Computed values

1. wurtzite cadmium telluride: PBEsol calculated band gap 0.66 eV [measured: CdTe (P63mc): band gap 1.47 eV (film, UV-Vis absorption)]
2. NbCrN2 (Pmm2, No. 25), +2.4% axial strain in the [001] direction: WC density of electronic states g(E) within roughly 0.2 eV on either side of the Fermi level 0.483 states/eV per atom, ⟨v_F⟩ 2.546 10⁵ m/s, energy relative to the unstrained structure 9.348 meV per atom, applied uniaxial stress (σ > 0 for tension) 13.12 GPa
3. corundum-type rhodium sesquioxide: PBE effective mass of electrons 2.62 m_e
4. hafnium orthosilicate (HfSiO4) (R-3m, No. 166), (0001)-plane biaxial strain: -0.75%: HSE06@PBE calculated band gap 6.33 eV [measured: unstrained HfSiO4 (amorphous): band gap 6.0 eV]
5. half-Heusler TiCoAs (F-43m, No. 216), [001]–[110] shear strain: +3%: r2SCAN energy relative to the unstrained structure 4.160 meV per atom, shear stress τ 3.071 GPa
6. GaB3N3P (P3m1, No. 156), same cell size and shape as AlB3N3P: TPSS calculated band gap 0.27 eV
7. TiTaSi4 (F222), +2% biaxial strain in the (010) plane, other dimensions held: PET-OMat-S (machine-learned potential) energy relative to the unstrained structure 15.54 meV per atom, ⟨σ_∥⟩ (tension positive) 8.194 GPa
8. galena (PbS) (Fm-3m), +2.4% uniaxial strain along [001], other dimensions held: PBE hole effective mass (harmonic mean over directions) 0.122 m_e [measured: unstrained PbS (Fm-3m): hole mass 0.1 m_e]
9. calcium magnesium silicide (CaMgSi) (Pnma, No. 62), +2.4% axial strain in the [001] direction: r2SCAN (remark: without LO-TO splitting) highest phonon wavenumber at q = 0 (without LO–TO splitting) 297 cm^-1
10. K4ZnP2 (R-3m, No. 166): SCAN calculated E_g^dir 1.394 eV
11. boron antimonide (BSb), 2D slab, in-plane ε_xx = ε_yy = -1%: PBEsol (remark: without LO-TO splitting) highest phonon wavenumber at q = 0 (without LO–TO splitting) 747 cm^-1
12. Ga3AlP3As (R3m, No. 160), (0001)-plane biaxial strain: +3%: PBEsol calculated E_g^dir 0.778 eV